Calculations on a (101̄0) slab of Hg2 U1 [#191] (slab thickness = 8.8 Å) with PBEsol yield a γ_surf of 1.2 J m⁻².

Calculations on chlorine on the fluorine site (ClF) in Al1 F6 Mn1 Tl1 [#149] (substitution level 1/18) with HSE06 yield a substitutional energy of 2.3 eV.

Calculations on the (010) surface of YHOS [P21/m] (9.7 Å film) with SCAN+rVV10 yield an ionization energy of 5.2 eV.

Calculations on tantalum on the germanium site (TaGe) in spinel Ni₂GeO₄ (substitution level 1/4) with r2SCAN yield a substitutional energy of -2.1 eV.

With HSE06, we obtain for C1 Cs6 P5 Pt3 [#1] (large pair separation) a computed largest gap near E_F of 0.856 eV, a computed HOMO-LUMO gap of 0.856 eV and a pairwise interaction energy ΔE_int (positive = repulsive) of -0.028 eV.

With r2SCAN, we obtain for a (100) slab of Ca1 F1 H1 O1 [#31] (slab thickness = 5.3 Å) an ionization energy of 5.3 eV.

As measured, MgAl2O4 (Cmcm) has a bulk modulus of 204 GPa (powder, X-ray diffraction in a helium-loaded diamond anvil cell). Calculations on MgAl2O4 [Cmcm] with rigid-ion Morse (force field) yield a bulk modulus B_0 of 233 GPa.

With PBEsol, we obtain for a neutral gallium-on-aluminum antisite (GaAl) (site 1 of 2) in Al2 As5 Ga6 P3 [#6] (32 atoms per supercell, pure elements as reference) a ΔE_f of 0.3 eV.

Calculations on HfZr2Cr2N5 [C2/m] with r2SCAN yield a near-Fermi-level density of states (DOS, window half-width ≈ 0.2 eV) of 0.313 states/eV per atom, an electron spin polarization in an energy window around E_F of 17.75 %, a G_Hill of 145.7 GPa, a Hill Young's modulus E_H of 361.8 GPa, a maximum atom-resolved spin moment of 2.741 Bohr magnetons and a Poisson's ratio (Voigt–Reuss–Hill average) of 0.242.

With PET-OMat-S (machine-learned potential), we obtain for the (11-20) surface of BeZn4S3Te2 [R3m] (7.9 Å film) a γ_surf of 0.1 J m⁻².

With HSE12, we obtain for Zr3TaSi2 [Fmm2] a near-Fermi-level density of states (DOS, window half-width ≈ 0.4 eV) of 0.319 states/eV per atom.

Calculations on scandium on the zirconium site (ScZr) in Te5 Zr1 [#63] (substitution level 1/6) with optB86b-vdW (remark: doubtful: it includes the strain energy of another functional's geometry) yield a substitutional energy of 0.0 eV.

Calculations on a two-dimensional crystal of Mo1 Se1 Te3 W1 [#31] (1-layer-thick film) with SCAN (remark: doubtful) yield an ionization energy of 5.2 eV.

With PBEsol+D3, we obtain for silicon on the phosphorus site (SiP) (site 1 of 5) in Al1 As1 Ga5 P5 [#156] (substitution level 1/15) (remark: doubtful: it includes the strain energy of another functional's geometry) a substitutional energy of 1.6 eV.

With r2SCAN+rVV10, we obtain for the (11-20) surface of InGaPSb [P3m1] (8.4 Å film) a computed band-gap energy of 1.1 eV.

With rSCAN, we obtain for Ag1 Al1 Ga1 Li1 S4 [#82] a CBM effective mass of 0.29 m_0.

Calculations on copper on the zinc site (CuZn) in Mg2 S1 Se2 Zn1 [#36] (substitution level 1/8) with r2SCAN+rVV10 yield a computed largest gap near E_F of 2.585 eV and a computed HOMO-LUMO gap of 0.122 eV.

Calculations on a (110) slab of Co1 In1 Ir1 Sc1 [#216] (slab thickness = 4.4 Å) with HSE06 (remark: doubtful) yield a near-Fermi-level density of states (DOS, window half-width ≈ 0.2 eV) of 0.479 states/eV per atom.

With PET-OMat-S+D3(BJ) (machine-learned potential), we obtain for Cd2 Pb1 Se1 Te2 [#8] a lowest zone-center optical phonon frequency (negative if imaginary) of 18.14 cm⁻¹.

Calculations on Pb substituting for W in 2H-WTe2 [P63/mmc] (1 in 8) with LDA (remark: doubtful) yield a net μ_spin per cell of 0.366 Bohr magnetons and a maximum atom-resolved spin moment of 0.070 Bohr magnetons.

With HSE06, we obtain for arsenic on the germanium site (AsGe) in Cd1 Ge1 Rb2 [#63] (substitution level 1/8) a computed largest gap near E_F of 0.428 eV and a computed HOMO-LUMO gap of 0.000 eV.

Calculations on a neutral vacant oxygen site (VO) (site 2 of 2) in Ba1 O8 Ta5 [#83] (28 atoms/cell) with mTASK yield a near-Fermi-level density of states (DOS, window half-width ≈ 0.4 eV) of 0.142 states/eV per atom.

Calculations on a neutral Rb-on-K antisite in RbKMgH4 [I4mm] (63-atom cell, from the pure elements) with PET-OMat-S (machine-learned potential) yield a ΔE_f of 0.1 eV.

With HSE06, we obtain for a (110) slab of C1 Hf1 N2 Zr2 [#139] (slab thickness = 4.6 Å) a computed band-gap energy of 0.0 eV.

With PET-OMat-S (machine-learned potential), we obtain for Mg3Hf2ZrN6 [C2/m] a bulk modulus B_0 of 177 GPa.

Calculations on zirconium on the selenium site (ZrSe) in O3 Se1 Sr1 [#62] (substitution level 1/8) with r2SCAN+rVV10 yield a substitutional energy of -5.3 eV.

Calculations on HfZrCSb [P-3m1] with PBEsol yield a near-Fermi-level density of states (DOS, window half-width ≈ 0.2 eV) of 0.473 states/eV per atom, a G_Hill of 66.07 GPa, a Hill Young's modulus E_H of 172.8 GPa, an elastic stiffness coefficient c11 of 198.7 GPa, an elastic stiffness coefficient c12 of 122.0 GPa and an elastic stiffness coefficient c13 of 114.0 GPa.

With r2SCAN, we obtain for a neutral vacant arsenic site (VAs) (8-fold site) in As2 Ta1 [#12] (in the tantalum-rich limit, using a cell of 36 atoms) a ΔE_f of 2.3 eV.

Calculations on Sr4Zn [I4/m] with PET-MAD-S 1.6 (machine-learned potential) yield a bulk modulus B_0 of 12 GPa.

Calculations on cadmium on the silver site (CdAg) in Ag1 Al7 Ca2 [#115] (substitution level 1/4) with SOGGA (remark: doubtful: it includes the strain energy of another functional's geometry) yield a substitutional energy of 0.3 eV.

With HSEsol, we obtain for a sheet of PtSe2 [R-3m] (3 layers) (remark: doubtful: this k-mesh is coarse for a metal) an electron affinity (EA) of 4.5 eV.

With r2SCAN, we obtain for Au7In2Ga2 [C2/m] (remark: doubtful: it relaxed to a cell whose proportions differ from the given one's by over 8%) a volume per atom of 20 Å3/atom.